According to vdW-DF2, TaMo3S8 (Imm2) (on the lattice of TaMo3Se8) has a computed E<sub>g</sub> of 0.0 eV.
At the PBEsol level, monoclinic CoNi<sub>4</sub>Cu<sub>3</sub> (P2/m) shows an average volume per atom of 11 Å^3/atom.
At the M05-2X level, monoclinic CsLiCdSe<sub>2</sub> (C2) shows a computed E<sub>g</sub> of 5.1 eV.
At the PET-OMat-S (machine-learned potential) level, tetragonal MnAl (P4/mmm) (-1.5% uniaxial strain along [110]) shows an average volume per atom of 13 Å^3/atom.
According to optB88-vdW, monoclinic Sn<sub>3</sub>STe<sub>2</sub> (Cm) has an average volume per atom of 32 Å^3/atom.
At the PET-OMAD-S (machine-learned potential) level, tetragonal Zr<sub>2</sub>Pd<sub>2</sub>InAs (I-42d) shows a lowest zone-center optical phonon frequency (negative if imaginary) of 90.20 cm⁻¹.
At the GAM level, hexagonal Gd<sub>3</sub>Pt<sub>2</sub>In<sub>3</sub> (P-62m) (remark: doubtful: it includes the strain energy of another functional's geometry) shows a formation energy of -0.5 eV atom⁻¹.
At the vdW-DF-cx level, AgIn5 (Cmmm) (-1.6% biaxial strain in the (100) plane) shows a density of states within about 0.2 eV of the Fermi energy of 0.436 states/eV per atom.
According to HSE06+D3(BJ), monoclinic C<sub>5</sub>H<sub>8</sub>Cl<sub>8</sub>V<sub>2</sub>O<sub>5</sub> (P2<sub>1</sub>/c) (on the lattice of C5H8Cl8Nb2O5) has a computed E<sub>g</sub> of 2.2 eV.
According to r2SCAN-L, tetragonal Ti<sub>2</sub>Co<sub>4</sub>IrPt (P4/mmm) has a computed E<sub>g</sub> of 0.0 eV.
At the PBEsol level, Ba3Ga4Sn2 (C2/m) shows a density of states within about 0.2 eV of the Fermi energy of 0.444 states/eV per atom.
At the r2SCAN level, orthorhombic CaLa<sub>2</sub>CoBi (Imma) (-0.5% biaxial strain in the (001) plane) shows a lattice constant a of 7.492 Å, a b of 10.20 Å, a length of lattice vector c of 7.636 Å, a mass density of 6.665 g/cm³, a mean nearest-neighbour distance of 2.820 Å and a minimum first-shell distance around Bi of 3.696 Å.
According to HSE06, In2F3 (C2/m) (-0.75% biaxial strain in the (001) plane) has a lattice constant a of 15.57 Å, a b of 4.280 Å, a length of lattice vector c of 6.038 Å, a mass density of 5.120 g/cm³, a mean nearest-neighbour distance of 2.230 Å and a minimum first-shell distance around F of 2.185 Å.
Experiment gives C2H16B9N (P21) a = 5.618, b = 9.087, c = 9.844 Å (single crystal, 293 K, single-crystal X-ray diffraction, on the paper's own axes). According to rVV10, monoclinic C<sub>2</sub>H<sub>16</sub>B<sub>9</sub>N (P2<sub>1</sub>) has a lattice constant a of 5.502 Å, a b of 8.878 Å, a length of lattice vector c of 9.757 Å, a mass density of 1.055 g/cm³, a mean nearest-neighbour distance of 1.191 Å and a cell angle beta (conventional cell) of 90.19 degrees.
At the r2SCAN level, rhombohedral Y<sub>2</sub>Ga<sub>2</sub>Se (R-3m) (-3% biaxial strain in the (0001) plane) shows an average volume per atom of 21 Å^3/atom.
At the PET-OMat-S (machine-learned potential) level, Sc4SnC2Se (P-6m2) shows an elastic constant C<sub>44</sub> of 56.90 GPa, a Poisson's ratio (Voigt–Reuss–Hill average) of 0.213, a longitudinal wave speed c<sub>L</sub> in a polycrystal of 6.323 km s⁻¹, a polycrystalline shear wave velocity of 3.819 km s⁻¹ and a Debye temperature derived from elastic moduli of 483.8 K.
According to rev-vdW-DF2, trigonal NbTi<sub>2</sub>S<sub>2</sub>Se<sub>4</sub> (P3m1) has a formation energy of -1.1 eV atom⁻¹.
At the HSE06 level, tetragonal ScMnAsO (P4/nmm) (spins parallel) (remark: doubtful) shows a net magnetic moment μ of 0.7 Bohr magnetons per atom.
According to PET-OMAD-S (machine-learned potential), rhombohedral Ta<sub>5</sub>C<sub>3</sub>P<sub>2</sub> (R-3m) has an elastic constant C<sub>44</sub> of 197.1 GPa, a Poisson's ratio (Voigt–Reuss–Hill average) of 0.284, a longitudinal wave speed c<sub>L</sub> in a polycrystal of 5.618 km s⁻¹, a polycrystalline shear wave velocity of 3.086 km s⁻¹ and a Debye temperature derived from elastic moduli of 438.4 K.
At the r2SCAN level, monoclinic AgAlSeSO<sub>8</sub> (C2/m) (C2/m order with 0% unlike pairs) (remark: doubtful: it relaxed to a cell whose proportions differ from the given one's by over 8%) shows an energy relative to the ordered Cm structure of 2.245 meV atom⁻¹.
At the r2SCAN level, rhombohedral Pt<sub>2</sub>Ge<sub>3</sub>Se<sub>5</sub> (R-3m) shows a formation energy of -0.1 eV atom⁻¹.
When HfSi2 (Cmcm) is measured, the volume is 16.23 Å³/atom (diffraction). According to HSE06, hexagonal HfSi<sub>2</sub> (P6<sub>2</sub>22) has an average volume per atom of 16 Å^3/atom.
According to r2SCAN, tetragonal V<sub>2</sub>O<sub>5</sub> (I4/mmm) has an electron effective mass m* of 0.96 m₀.
At the LDA level, Ca2PbI6 (P-31m) shows an average volume per atom of 38 Å^3/atom.
According to TM, tetragonal RhCo<sub>2</sub>Ru<sub>2</sub>Al<sub>5</sub> (P4/mmm) (remark: doubtful) has a density of states within about 0.2 eV of the Fermi energy of 0.447 states/eV per atom.
According to SOGGA, hexagonal TiNb<sub>2</sub>AlC<sub>2</sub> (P6<sub>3</sub>/mmc) has a formation energy of -0.7 eV atom⁻¹.
According to SCAN+rVV10, tetragonal Au<sub>3</sub>BiSe<sub>4</sub> (I-42m) (remark: doubtful: it includes the strain energy of another functional's geometry) has a formation energy of 0.1 eV atom⁻¹.
According to sX-LDA, monoclinic In<sub>3</sub>GaP<sub>3</sub>Bi (Cm) has a computed E<sub>g</sub> of 0.0 eV.
At the r2SCAN level, tetragonal PbMgSe<sub>2</sub> (P4/mmm) shows a mass density of 6.916 g/cm³, a mean nearest-neighbour distance of 3.045 Å, a lattice constant a of 3.572 Å, a length of lattice vector c of 14.66 Å and a mean distance between the magnesium site and the 10 closest atoms of 3.129 Å.
At the PET-OMat-S+D3(BJ) (machine-learned potential) level, rhombohedral ordered Bi<sub>2</sub>Se<sub>1.5</sub>Te<sub>1.5</sub> (R3m) (+0.8% uniaxial strain along [11-20]) shows an average volume per atom of 31 Å^3/atom.
According to RPA@r2SCAN, tetragonal Ti<sub>2</sub>WAl (P4/mmm) has a formation energy of -0.2 eV atom⁻¹.
According to r2SCAN, rhombohedral Co<sub>6</sub>Al (R-3) (at 1.5 GPa) has a lattice constant a of 10.49 Å, a length of lattice vector c of 2.470 Å, a mass density of 8.062 g/cm³, a mean nearest-neighbour distance of 2.417 Å, a minimum first-shell distance around Co of 2.409 Å and a first-shell Co bond distance (max.) of 2.884 Å.